Simulation summary

Calculations on Ti4N5 (space group C2/m) with r2SCAN yield an enthalpy of formation of -1.73 eV atom⁻¹.

Calculations on VFe$_{5}$Si$_{2}$ (space group P4/mmm) with r2SCAN yield a cell volume per atom of 11.1 Å3/atom.

With r2SCAN, we obtain for Ba$_{4}$PbBi$_{3}$O$_{12}$ (space group P2/m) a D$_{calc}$ of 7.98 g/cm³, an energy relative to competing phases of 8 meV atom⁻¹, an atomisation energy per atom of 4.57 eV atom⁻¹ and a DOS at E$_{F}$ of 0.13 per eV per atom.

With r2SCAN, we obtain for Gd2Co7-type Th$_{2}$Co$_{7}$ a magnetic moment of 0.92 μB per atom.

With r²SCAN+rVV10, we obtain for elpasolite Cs$_{2}$KEuCl$_{6}$ a cell volume per atom of 34.8 Å3/atom.

Measurements on BaCuScS3 (Cmcm) find a band gap of 2.06 eV (powder, diffuse reflection spectroscopy). With PBE, we obtain for BaCuScS$_{3}$ (space group Cmcm) a computed direct band gap of 1.03 eV.

With PBE, we obtain for KSbO$_{2}$ (space group C2/c) a computed direct band gap of 2.04 eV.

Calculations on lead hafnium oxide (space group Ima2) with PBE yield a D$_{calc}$ of 9.91 g/cm³, an energy relative to competing phases of 10 meV atom⁻¹ and an atomisation energy per atom of 6.25 eV atom⁻¹.

Calculations on LiMnF$_{4}$ (space group I4$_{1}$md) with r²SCAN+U yield a maximum local moment m$_{max}$ of 3.29 μB, a net magnetization of 0.70 T and an energetic preference for ferromagnetism over the lowest-lying alternative ordering of 3.1 meV per magnetic atom.

With r²SCAN+U, we obtain for SrMoF4 (space group I4/mcm) an enthalpy of formation of -3.26 eV atom⁻¹.

With r²SCAN+rVV10, we obtain for LaHI$_{2}$ (space group P6$_{3}$/mmc) an enthalpy of formation of -1.51 eV atom⁻¹.

As measured, TiOBr (Pmmn) has a band gap of 2.0 eV (single crystal, transmittance edge). Calculations on titanium(III) oxybromide (space group Pmmn) with r²SCAN+rVV10 yield a computed direct band gap of 0.34 eV.

Calculations on Cs$_{3}$GdCl$_{6}$ (space group P2$_{1}$/c) with PBE yield an enthalpy of formation of -2.21 eV atom⁻¹.

Calculations on Ni2ZrSb (space group P63/mmc) with PBE yield an enthalpy of formation of -0.56 eV atom⁻¹.

Calculations on NaAlO2 (space group Pna21) with HSE06 yield a computed direct band gap of 5.74 eV.

With r²SCAN+rVV10, we obtain for FeV$_{2}$Se$_{4}$ (space group I4$_{1}$md) an energetic preference for ferromagnetism over the lowest-lying alternative ordering of -82 meV per magnetic atom.

With rev-vdW-DF2, we obtain for TlCdO2Cl (space group P-3m1) a D$_{calc}$ of 6.89 g/cm³ and an energy relative to competing phases of 66 meV atom⁻¹.

Calculations on Na$_{3}$BaMnO$_{5}$ (space group P1) with r2SCAN yield an enthalpy of formation of -1.95 eV atom⁻¹.

Experiment gives CaMnGe (P4/nmm) an ordered moment of 3.8 μB (powder, for Mn, neutron diffraction). Calculations on CaMnGe (space group Amm2) with r2SCAN yield a maximum local moment m$_{max}$ of 4.16 μB, a net magnetization of 0.00 T and an energetic preference for ferromagnetism over the lowest-lying alternative ordering of -224 meV per magnetic atom.

With r2SCAN, we obtain for NaIn$_{3}$Se$_{4}$ (space group I422) a magnetic moment of 0.00 μB per atom.

When RhGe (Pnma) is measured, the density is 9.7 g/cm³ (calculated from X-ray cell). With PBE, we obtain for B20-type rhodium monogermanide a D$_{calc}$ of 9.68 g/cm³, an atomisation energy per atom of 5.23 eV atom⁻¹ and a DOS at E$_{F}$ of 0.18 per eV per atom.

Calculations on LiYSiO4 (space group Cmcm) with r2SCAN yield a cell volume per atom of 11.8 Å3/atom.

With r²SCAN+U, we obtain for AgWF8 (space group P21) a D$_{calc}$ of 4.46 g/cm³.

Calculations on BeInI$_{4}$ (space group P222) with HSE06 yield a computed bandgap energy of 2.92 eV.